Within PBEsol, Mg4AlSb [No. 166] is found to have a lowest optical phonon at the zone centre (negative if imaginary) of 64.60 cm⁻¹. the ordered Sn0.5Ge0.5S (010) surface [No. 8] (5.9 Å thin film) was studied in PBE, where its surface energy equals 0.26 J/m². PtPdGeSi [Pmc21] was studied in vdW-DF-C09 (remark: doubtful: it includes the strain energy of another functional's geometry), where its formation energy equals -0.51 eV per atom. the ordered SrZr0.5Ti0.5O3 (100) surface [No. 87] (11.2 Å thin film) was studied in r²SCAN, where its mean distance to the nearest neighbour equals 2.048 Å, its distance between the film's outermost nuclei equals 10.46 Å and its shortest distance between two atoms equals 1.761 Å. Within HSE06@PBE, the Cd2ZnSSe2 (100) surface [No. 119] (4.2 Å thin film) is found to have a computed band gap of 2.86 eV. N substituting for C in PbGeCSi [R3m] (14.3% N) was studied in PBEsol, where its lattice constant a equals 3.835 Å, its lattice constant c equals 18.69 Å, its mean distance from the doped site to its nearest neighbour equals 1.786 Å and its change in volume per atom equals 0.714 %. Within SevenNet-0 (machine-learned potential), TiNbGe2Si2 [C2] is found to have a lowest optical phonon at the zone centre (negative if imaginary) of 94.47 cm⁻¹. A (11-20) film of ZnSiAsSb (about 8 Å thick (on the ordered crystal's own axes), with Bi for the outermost As) was studied in PBEsol, where its ionization energy equals 4.43 eV. A (11-20) slab of akimotoite (MgSiO3) [No. 148] (7.1 Å thin film) was studied in optB88-vdW (remark: doubtful: it includes the strain energy of another functional's geometry), where its surface energy equals 1.67 J/m². Within LDA, MnCr2S4 [No. 141] (remark: doubtful: the moment doesn't fit the electron count, so bands are partly filled on this k-mesh) is found to have a largest spin moment on one atom of 3.361 μB. Experiment gives MnCr2S4 (Fd-3m) an ordered moment of 4.7 μB (for Mn, at 4.2 K, by neutron diffraction). Within HSE06@PBE, the (0001) surface of corundum-type In2O3 [R-3c] (9.7 Å film) is found to have a computed band gap of 2.80 eV. In the lab, bulk In2O3 (corundum (α), R-3c) shows an optical gap of 3.7 eV. The (11-20) surface of Mg2Sn2As3 [R3m] (4.0 Å film) was studied in PBE, where its work function equals 4.69 eV.